Calculated properties

According to revTPSS, orthorhombic NiPtFe2 (Pmmm) has a net magnetization of 1.7 μB/atom. According to MACE-MPA-0 (machine-learned potential), Cr2AlB2 (Cmmm) has a volume of 9 Å³/atom. At the HSE06@PBE level, tetragonal TaKO2S (P4mm) shows a computed E_gap of 3.6 eV. At the PBE+D3(BJ) level, trigonal VSeTe (P-3m1) (P-3m1 configuration, 10% heteroatomic pairs) shows a volume of 22 Å³/atom. According to PBEsol, monoclinic Pb2CGe (Cm) (under biaxial strain of -3% in the (100) plane) has a maximum first-shell bond length around carbon of 2.333 Å and an out-of-plane strain ε⊥ for the (100) orientation of 2.531 %. At the MACE-MPA-0 (machine-learned potential) level, rhombohedral CdHg2AgY4 (R-3m) shows a bulk modulus K of 61 GPa. According to EAM (force field), tetragonal Co8PdMg3 (P-4m2) (remark: without LO-TO splitting) has a maximum zone-center phonon frequency (no LO-TO splitting) of 348 cm-1. At the CHGNet 0.3.0 (machine-learned potential) level, tetragonal VCdBaO4 (I4mm) shows a lowest optical phonon frequency at Γ (imaginary shown as negative) of -129.0 cm-1. When CuSe (P63/mmc) is measured, the volume is 19.31 Å³/atom (diffraction). At the PBE level, orthorhombic copper monoselenide (CuSe) (Cmcm) shows a volume of 20 Å³/atom. At the PBEsol level, KNaF2 (R-3m) (+4.5% shear strain between [11-20] and [0001]) shows a total (electronic + ionic) dielectric constant of 6. At the PBEsol level, tetragonal W3Ta3N4 (P4mm) (+1% [110] uniaxial strain, lateral dimensions fixed) shows a N(E) within ~0.2 eV of EF of 0.303 states/eV per atom, an energy difference ΔE with respect to the unstrained lattice of 2.557 meV per atom and a uniaxial stress (tension positive) of 7.156 GPa. At the GFN1-xTB (tight binding) level, rhombohedral ordered AlP0.5As0.5 (R3m) (under biaxial strain of +0.5% in the (0001) plane) shows an energy difference ΔE with respect to the unstrained lattice of 0.486 meV per atom and a mean in-plane stress (negative in compression) of 0.718 GPa.